{"compound": "Cr4VN5", "space_group": "R-3m, No. 166", "method": "PET-OMat-S (machine-learned potential)", "shear modulus (Hill average) [GPa]": 122.8, "Young's modulus (Hill average) [GPa]": 312.7, "elastic constant C11 [GPa]": 393.6, "elastic constant C12 [GPa]": 137.6, "elastic constant C13 [GPa]": 166.3, "elastic constant C33 [GPa]": 343.3}
{"compound": "PbCdSe2", "space_group": "P-6m2, No. 187", "method": "r²SCAN", "remark": "doubtful", "density of states within about 0.2 eV of the Fermi level [states/eV per atom]": 0.206}
{"compound": "W2CSi", "space_group": "R-3m, No. 166", "system": "at 4.5 GPa", "method": "r²SCAN", "density of states within about 0.2 eV of the Fermi level [states/eV per atom]": 0.492, "mean Fermi velocity [10⁵ m/s]": 5.351}
{"compound": "PtMoSe3Te", "system": "two-dimensional crystal", "method": "HSE06@PBE", "calculated smallest direct gap [eV]": 0.863}
{"compound": "InGa2Al2As5", "space_group": "Cm", "method": "LDA", "hole mass (harmonic mean over directions) [m_e]": 0.126}
{"compound": "MgLaAlO4", "space_group": "I4mm", "method": "SevenNet-0 (machine-learned potential)", "volume [Å³/atom]": 12.5}
{"compound": "HgSbSe2", "space_group": "R-3m, No. 166", "method": "PET-OMat-S (machine-learned potential)", "volume [Å³/atom]": 26.5}
{"compound": "alpha-lithium gallate", "method": "LDA", "volume [Å³/atom]": 8.5, "experiment": "LiGaO2 (Pna21): volume 10.75 Å³/atom (diffraction)"}
{"compound": "Ti (titanium)", "space_group": "Im-3m, No. 229", "method": "LAK", "density of states within about 0.2 eV of the Fermi level [states/eV per atom]": 2.379, "mean Fermi velocity [10⁵ m/s]": 2.838}
{"compound": "vacancy-ordered double perovskite rubidium hexabromostannate", "system": "-0.75% biaxial strain in the (001) plane", "method": "GLLB-SC", "remark": "doubtful", "hole mass (harmonic mean over directions) [m_e]": 1.273}
{"compound": "ScAl5N6", "space_group": "R3, No. 146", "system": "+2% biaxial strain in the (11-20) plane", "method": "LDA", "strain normal to the (11-20) plane [%]": -1.611}
{"compound": "Ba2LaCu2NbO8", "space_group": "P4/mmm", "method": "GGA-PBE", "remark": "doubtful: it includes the strain energy of another functional's geometry", "energy of formation [eV/atom]": -2.40}